At the r2SCAN level, Sn12Ge4Si in Fd-3m shows a formation energy per atom of 0.1 eV/atom.
According to r2SCAN+rVV10, the (0001) surface of AlSiSe in R-3m (against: TiO2) has an ionization potential (semilocal DFT) of 5.02 eV and an E_vac − E_CBM (semilocal DFT) of 3.63 eV.
At the r2SCAN level, the triclinic Lu7TlGe4O20 (1-10) surface in P-1, no. 2 shows an E_surf of 1.1 J/m^2.
According to HSE06, rhombohedral gallium(II) sulfide (GaS) in R-3m, no. 166 has a calculated direct band gap of 2.58 eV. In the lab, GaS (3-layer polytype, R-3m) shows a band gap of 2.55 eV (film, room-temperature photoluminescence).
At the r2SCAN level, the (10-12) surface of YZrRe3Ir in P63mc shows an E_surf of 2.6 J/m^2.
At the r2SCAN+U+rVV10 level, the rhombohedral AgFeCO6Se (01-12) surface in R3, no. 146 (remark: may be polar) shows an E_surf of 0.5 J/m^2.
According to r2SCAN+rVV10, Cs2Li4SrGe16Si8P24 in P4/m has an incompressibility of 32 GPa.
At the r2SCAN level, hexagonal Ga4Th in P6/mmm, no. 191 shows a magnetic moment of 0.0 μ_B/atom.
At the r2SCAN level, B2 AlPt in Pm-3m, no. 221 shows a magnetic moment of 0.0 μ_B/atom.
At the r2SCAN level, monoclinic Zn2Cu3Pd in C2, no. 5 (no spin) shows a calculated density of 9.32 g/cc, a cohesive energy per atom of 3.33 eV/atom and a DOS at the Fermi level of 0.282 per eV per atom.
According to r2SCAN, hexagonal NiZrGe in P-62m, no. 189 has an incompressibility of 160 GPa.
At the RPBE level, the (0001) surface of Tb2Co2I in P63/mmc shows a RPBE-calculated hydrogen adsorption energy ΔE_H* of -0.62 eV, a RPBE-calculated nitrogen adsorption energy ΔE_N* of -1.44 eV and a RPBE adsorption energy difference E_ads(H) − E_ads(N) of 0.82 eV.